First-principles data

Compound	Space group	System	Functional	Remark	Result	expt.
CaAg2Zn2	I4/mmm	-	r²SCAN	-	calculated bandgap 0.00 eV	-
Ru5Ni	P-6m2	same cell size and shape as Ru5Pt	r²SCAN	-	D(E) averaged from about 0.2 eV below to about 0.2 eV above E_F 1.028 states/eV per atom; direction-averaged ω_p 6.775 eV; ħω_p,ab 7.279 eV; ħω_p,c 5.633 eV; directionally averaged resistivity–mean free path product 5.784 10⁻¹⁶ Ω m²; in-plane ρλ product 5.102 10⁻¹⁶ Ω m²	-
FeGa2Se4	P-42m	-	MACE-MPA-0 (machine-learned potential)	not the ground state; without LO-TO splitting	maximum zone-center phonon frequency (no LO-TO splitting) 236 cm-1	-
MgInCu3Ag	R3m	-	HSE06	-	average volume per atom 16.0 Å³/atom	-
alpha-cristobalite germanium dioxide	P41212	+1% isotropic strain within the (110) plane	PBEsol	without LO-TO splitting	maximum zone-center phonon frequency (no LO-TO splitting) 911 cm-1	unstrained GeO2 (rutile-type, P42/mnm): highest zone-centre phonon = 873 cm⁻¹ (300 K, micro-Raman spectroscopy)
AlB2N3	Cm	at 2.5 GPa	r²SCAN+rVV10	without LO-TO splitting	maximum zone-center phonon frequency (no LO-TO splitting) 1329 cm-1	-
N	C2/c	at 4 GPa	HSE06+D3(BJ)	-	calculated E_g (direct) 9.183 eV	N2 (Pa-3): optical gap = 8.5 eV (film, 6 K, VUV absorption)
sodium yttrium sulfide	R-3m	-	PBEsol	-	average volume per atom 22.1 Å³/atom	volume = 22.49 Å³/atom (302 K, diffraction)
BaMgAsF	P4/nmm	-	PBEsol	-	wavenumber of the lowest-lying optical phonon at the Brillouin zone centre (negative if imaginary) 67.43 cm-1; mean electronic dielectric constant ε_∞ 6.298; long-wavelength index of refraction (isotropic average) 2.510	-
palladium monosilicide	P4/nmm	-	LDA	-	calculated bandgap 0.00 eV	PdSi (B31, Pnma): band gap = 0 eV (a metal, no gap)
Ce3Tl3Se2STe3	Cm	-	HSE06	-	calculated bandgap 1.95 eV	-
HfZrMoN2	R3m	-	PBEsol	-	average volume per atom 12.8 Å³/atom	-
Pt2B	P63/mmc	+2.25% biaxial strain in the (0001) plane, other dimensions held	HISS+SOC	-	D(E) averaged from about 0.2 eV below to about 0.2 eV above E_F 0.457 states/eV per atom; strain energy E_s 19.07 meV atom⁻¹; average in-plane stress (tensile positive) 10.26 GPa	-
Cr4Ru	I4/m	+2% isotropic strain within the (001) plane	HSE06	-	calculated bandgap 0.00 eV	-
CaMo2O4	I41/amd	+1.2% [100] uniaxial strain	SOGGA11	-	average volume per atom 11.7 Å³/atom	-
ordered InSb0.5P0.5	P-4m2	-	PET-OMAD-S (machine-learned potential)	-	mixing energy relative to InP and InSb in the F-43m structure 42.94 meV atom⁻¹	-
In6PAs5	P3m1	-	r²SCAN	-	average volume per atom 28.0 Å³/atom	-
Be4IrAl	F-43m	-	r²SCAN	-	a 6.094 Å; density 7.490 g/cm^3; average nearest-neighbour interatomic distance 2.277 Å	-
In2Al3As3Bi2	Imm2	-	r²SCAN	-	average volume per atom 28.5 Å³/atom	-
Zn2SnO4	I-42m	-	LDA	doubtful: it includes the strain energy of another functional's geometry	E_f -1.61 eV/atom	-
As2TeSeCl2	P-1	-	MN12-SX	-	calculated bandgap 1.38 eV	-
CsGeI3	R3m	-	TPSS	-	calculated E_g (direct) 1.034 eV	band gap = 1.6 eV
Sc2SeS	R-3m	-	HSE06	-	D(E) averaged from about 0.2 eV below to about 0.2 eV above E_F 0.376 states/eV per atom; average band velocity magnitude at E_F 4.860 10⁵ m/s	-
Cs2TeCl4I2	I4/mmm	at p = 4.5 GPa	TM	-	average volume per atom 29.9 Å³/atom	-
LaZr2Zn	P4/mmm	-	AM05	-	E_f -0.04 eV/atom	-
K2AuBr3Cl	Amm2	-	PBEsol	-	S-wave velocity of the polycrystalline material 1.295 km/s; Θ_D (elastic) 135.2 K	-
Sc3Zr	Cmmm	-	HSE06	-	D(E) averaged from about 0.2 eV below to about 0.2 eV above E_F 1.272 states/eV per atom; average band velocity magnitude at E_F 2.508 10⁵ m/s	-
InZr2Ti	P4/mmm	-	PET-MAD-S 1.6 (machine-learned potential)	-	E_f -0.18 eV/atom	-
Zn6TaV3O16	Cm	-	PBEsol	-	polycrystalline longitudinal sound velocity 5.712 km/s; S-wave velocity of the polycrystalline material 2.829 km/s; Θ_D (elastic) 421.4 K	-
YInSc2Al2N6	Cm	+3% [001]/[010] shear strain	DD-RSH-CAM	-	calculated E_g (direct) 2.905 eV	-
CaSc2Ir3	P4/mmm	-	r²SCAN	-	D(E) averaged from about 0.2 eV below to about 0.2 eV above E_F 0.380 states/eV per atom	-
V2In	I4/mmm	-1.5% [001] uniaxial strain	r²SCAN	-	a 3.196 Å; unit cell dimension c 9.252 Å; density 7.613 g/cm^3; average nearest-neighbour interatomic distance 2.621 Å; minimum first-shell coordination distance d_min of In 2.853 Å; longest center-to-vertex distance in the In coordination polyhedron 3.196 Å	-